We ran DFT (r2SCAN) on WMo2Ni (#123) and found that its volume is 14.4 Å³/atom. When Pt3TeS3Se2 (#156) is calculated with r2SCAN+D3(BJ), the formation enthalpy is -0.43 eV/atom. When VMo2Se2Te4 (P3m1) (on the lattice of HfMo2Se2Te4) is calculated with PBEsol+DMFT, the long-time d-shell moment in the paramagnet (maximum over sites) is 0.933 μB, the maximum equal-time d-shell moment is 2.023 μB and the QP mass enhancement is 1.732. When SrPt2SiGe (I4mm) is calculated with DFT (r2SCAN), the volume is 19.4 Å³/atom. We ran MACE-MPA-0 (machine-learned potential) on VNiSi3 (#10) and found that its formation enthalpy is -0.16 eV/atom. When LaHO2 (#11) (fixed TbHO2 cell) is calculated with DFT (PBEsol), the calculated lowest direct band-gap energy E_dir is 4.159 eV. When antipolar orthorhombic ZrO2 (biaxially strained by +1.6% in the (001) plane, cell otherwise fixed) is calculated with GW (G₀W₀@HSE06), the calculated lowest direct band-gap energy E_dir is 5.761 eV. Measurements on unstrained ZrO2 (monoclinic, P21/c) find a smallest direct gap of 5.3 eV (electron energy loss spectroscopy). When Mn2Rh3Ge (P-3m1) (at 6 GPa) is calculated with DFT (r2SCAN), the elastic constant C13 is 138.7 GPa, the elastic constant C33 is 394.6 GPa, the elastic constant C44 is 98.26 GPa, the highest spin magnetic moment among all atomic sites is 3.893 μB, the ν_VRH is 0.295 and the aggregate compressional wave velocity V_P is 6.031 km s⁻¹. When Ru11Si5 (#221) is calculated with hybrid DFT (HSE06), the net spin moment is 0.35 μ_B/atom. We ran hybrid DFT (HSE06) on Ga4Al2As3Sb3 (#156) ((0001) in-plane biaxial strain of +3%) and found that its calculated lowest direct band-gap energy E_dir is 0.232 eV. We ran MACE-MPA-0 (machine-learned potential) on La3ZnO (Pm-3m) and found that its bulk modulus B_0 is 64 GPa. When δ-WC is calculated with DFT (PBEsol), the electronic density of states near the Fermi level (within about 0.2 eV) is 0.146 states/eV per atom, the Voigt–Reuss–Hill shear modulus is 296.8 GPa, the modulus of elasticity (Hill average) is 717.4 GPa, the elastic constant C11 is 738.6 GPa, the elastic constant C12 is 243.3 GPa and the elastic constant C13 is 189.6 GPa. As measured, it has a shear modulus of 280 GPa, a Young's modulus of 700 GPa (approximate), a C11 of 720 GPa (single crystal), a C12 of 254 GPa (single crystal, ultrasonic pulse-echo) and a C13 of 267 GPa (single crystal). We ran RPA@PBEsol on VAl2Fe (#66) (remark: doubtful: it includes the strain energy of another functional's geometry) and found that its energy relative to the ordered I4/mmm structure is 14.42 meV atom⁻¹. We ran MS1 on CaV2O4 (#227) and found that its formation enthalpy is -2.69 eV/atom. We ran DFT (r2SCAN) on Cu4Zn2SiGeS8 (#38) and found that its hole effective mass m_h* harmonically averaged over directions is 0.506 mₑ. When CoNi4 (#87) (under +1.5% shear between [110] and [001]) is calculated with EAM (force field), the strain energy E_s is 0.923 meV atom⁻¹ and the shearing stress is 1.800 GPa.